Simulation summary

Formula  Symmetry  Case  Theory  Remark  Result  measured
hexagonal GaTe  -  -  rev-vdW-DF2  doubtful: the gap is so narrow that the bands may be crossed or inverted  theoretical smallest direct gap 0.417 eV  GaTe (P63/mmc): smallest direct gap = 1.45 eV (film, optical transmission)
CrAu4(110)  I4/m, tetragonal  slab thickness = 4.6 Å  DFT (PBE)  doubtful: differences from other cells or methods may come from unequal k-meshes, smearings or other settings  largest spin moment on one atom 3.578 μB  -